Computed values

compound, symmetry, theory, result, observed
Sc2Cr3O12 (scandium chromate), No. 148, r2SCAN, magnetic moment 0.00 μB/atom, -
Hg9O (mercury oxide), No. 166, r2SCAN+rVV10, magnetic moment 0.00 μB/atom, -
TeO3 (tellurium trioxide), No. 167, HSE06, computed least direct gap 3.01 eV; computed band gap with spin-orbit coupling 3.01 eV; density 6.32 g/cm³; energy above competing phases -15 meV/atom, "band gap 3.25 eV (VF3-type rhombohedral (phase I, beta-TeO3), powder), density 5.07 g/cm³"
PaFeSb (protactinium iron antimonide), No. 216, r2SCAN, volume 21.3 Å³/atom, -